First-principles data

With PBE0, we obtain for potassium tetraborate [P-1, No. 2] a computed band gap of 7.29 eV.

Calculations on hexagonal Mn5Si3 [P6_3/mcm, No. 193] with PBE0 yield a net magnetic moment of 1.99 μB per atom.

With HSE06, we obtain for NaCl-type terbium nitride an elastic constant C33 of 344 GPa, an elastic constant C44 of 130 GPa and an elastic constant C66 of 130 GPa.

Calculations on iron oxychloride [Pmmn, No. 59] with vdW-DF3-opt2 (remark: in its own antiferromagnetic order) yield a net magnetic moment of 0.00 μB per atom.

Calculations on cubic rubidium borohydride [F-43m, No. 216] with HSEsol yield an elastic constant C33 of 33.2 GPa, an elastic constant C44 of 5.9 GPa and an elastic constant C66 of 5.9 GPa.

With PBE+U, we obtain for trirutile cobalt antimonate a formation energy of -1.64 eV per atom.

Calculations on chromium(III) oxychloride [Pmmn, No. 59] with revPBE (remark: it relaxed far from the starting structure) yield a lattice constant a of 3.236 Å, a lattice constant b of 3.914 Å and a lattice constant c of 10.108 Å. When it is measured, a = 3.179 Å (on the paper's own axes).

With B3LYP, we obtain for fcc nickel a net magnetic moment of 0.78 μB per atom. In the lab, Ni (Fm-3m) shows a saturation moment per atom of 0.6 μB (bulk).

With r2SCAN, we obtain for A-type lanthanum oxide a lattice constant c of 6.119 Å. In the lab, it shows a = 3.937, c = 6.13 Å (hexagonal).

With PBE, we obtain for dysprosium vanadate [I4_1/amd, No. 141] a lattice constant a of 7.195 Å and a lattice constant c of 6.306 Å. When it is measured, a = 7.143, c = 6.313 Å (zircon).

With PBE+D3, we obtain for β-Mo2Bi2O9 (remark: D3 may have made this false) a volume of 14.9 Å³ per atom. Measurements on it find a volume of 14.81 Å³/atom (diffraction).

Calculations on CaWO4 [I41/a] with PBE+U yield an elastic constant C33 of 114 GPa, an elastic constant C44 of 26.8 GPa and an elastic constant C66 of 33.8 GPa. Experimentally, it has a C33 of 135.6 GPa (4.2 K, ultrasound velocities), a C44 of 35.2 GPa (1.5 K, ultrasound velocities) and a C66 of 40.7 GPa (scheelite, single crystal, 298 K).

Calculations on ScNi [Pm-3m] with rev-vdW-DF2 yield a volume of 15.5 Å³ per atom. Experimentally, ScNi (Pm-3m) has a volume of 15.94 Å³/atom (diffraction).

Calculations on Pb5(PO4)3Cl [P63/m] with HSE06+D3 yield a computed band gap of 4.56 eV.

Calculations on Bi3TeO9B [P6_3, No. 173] with optB86b-vdW yield a volume of 14.0 Å³ per atom. When Bi3TeO9B (P63) is measured, the volume is 13.97 Å³/atom (293 K, diffraction).

With vdW-DF-cx, we obtain for TiCu2Rb2S4 [P4_2/mcm, No. 132] a volume of 22.4 Å³ per atom. Experiment gives it a volume of 22.95 Å³/atom (153 K, diffraction).

Calculations on C15 Bi2Cs with vdW-DF-cx yield a volume of 37.1 Å³ per atom.

Calculations on hcp scandium [P6_3/mmc, No. 194] with optB88-vdW yield a volume of 23.9 Å³ per atom. Experiment gives it a volume of 25.00 Å³/atom (diffraction).

Calculations on marcasite-type OsAs2 (on the r2SCAN structure) with an optimally tuned hybrid with spin-orbit coupling yield a computed least direct gap of 1.14 eV.

With LDA, we obtain for andradite garnet Fe2Ca3Si3O12 an isotropic shear modulus of 85.1 GPa, an isotropic Young's modulus of 217 GPa, an isotropic Poisson's ratio of 0.276, an elastic constant C11 of 286 GPa, an elastic constant C12 of 99.0 GPa and an elastic constant C13 of 99.0 GPa. In the lab, Fe2Ca3Si3O12 (Ia-3d) shows a shear modulus of 90 GPa (andradite garnet), a C11 of 289 GPa (andradite, garnet, single crystal, 298 K, 96 mol% andradite) and a C12 of 92 GPa (andradite, garnet, single crystal, 298 K, 96 mol% andradite).

With HSE06, corrected for spin-orbit coupling, we obtain for minium (red lead) a formation energy of -0.86 eV per atom. When Pb3O4 (P42/mbc) is measured, the formation enthalpy is -718.4 kJ/mol (298.15 K).

With HSE06+D3, we obtain for face-centered cubic gold an elastic constant C33 of 204 GPa, an elastic constant C44 of 51.0 GPa and an elastic constant C66 of 51.0 GPa. In experiments on it, the C44 is 42 GPa (fcc).

Calculations on PbBi2S4 [Pnma] with revTPSS yield a bulk modulus of 53 GPa. As measured, PbBi2S4 (Pnma) has a bulk modulus of 43.9 GPa (galenobismutite, single crystal, single-crystal X-ray diffraction).

Calculations on SnGa4Se7 [Pc, No. 7] (on the r2SCAN+rVV10 structure) with DD-RSH-CAM with spin-orbit coupling yield a computed band gap of 2.98 eV. Experiment gives SnGa4Se7 (Pc) a band gap of 2.55 eV.

Calculations on Ba5B3O9F [Pnma, No. 62] (on the r2SCAN structure) with r2SCANh yield a computed band gap of 5.45 eV. Experimentally, it has an optical gap of 5.3 eV (orthorhombic, Sr5(BO3)3F type, single crystal, 300 K, optical absorption).

With revPBE+D3, we obtain for Ti3GeC2 [P6_3/mmc, No. 194] a lattice constant a of 3.043 Å and a lattice constant c of 17.588 Å. In the lab, it shows a = 3.077, c = 17.76 Å (Ti3SiC2 type).

With PBE0, we obtain for rhombohedral cesium germanium chloride (on the r2SCAN+rVV10 structure) a computed least direct gap of 3.09 eV.

With revPBE+D3, we obtain for hexagonal pentatitanium trisilicide an isotropic shear modulus of 111 GPa, an isotropic Young's modulus of 270 GPa, an isotropic Poisson's ratio of 0.218, an elastic constant C11 of 325 GPa, an elastic constant C12 of 126 GPa and an elastic constant C13 of 58.6 GPa. Measurements on it find a shear modulus of 96 GPa (single crystal, Hill average of elastic constants measured by resonance), a Young's modulus of 235 GPa (polycrystal, nanoindentation at 50 mN), a Poisson's ratio of 0.22 (hexagonal D88 (Mn5Si3 type), single crystal, derived from measured single-crystal elastic constants), a C11 of 285 GPa (hexagonal Ti5Si3, 298 K), a C12 of 106 GPa (single crystal, rectangular parallelepiped resonance) and a C13 of 53.4 GPa (single crystal, rectangular parallelepiped resonance).

With vdW-DF3-opt2, we obtain for pyrophanite (MnTiO3) [R-3] a computed least direct gap of 1.31 eV.

With G0W0@HSE06, we obtain for rocksalt barium selenide [Fm-3m, No. 225] (on the r2SCAN+rVV10 structure) a computed band gap of 3.80 eV. As measured, it has a band gap of 3.42 eV (NaCl type, single crystal, 2 K, indirect, X conduction band to Gamma valence band).

With revPBE, we obtain for Heusler TiCo2Si a lattice constant a of 5.781 Å. Experimentally, TiCo2Si (Fm-3m) has a = 5.747 Å (polycrystal, 295 K, X-ray diffraction).

Calculations on Zn2Te3O8 [C2/c, No. 15] with r2SCAN yield a static dielectric constant of 17.0. Experimentally, Zn2Te3O8 (C2/c) has a static permittivity of 16.2 (ceramic, at 4.9 GHz).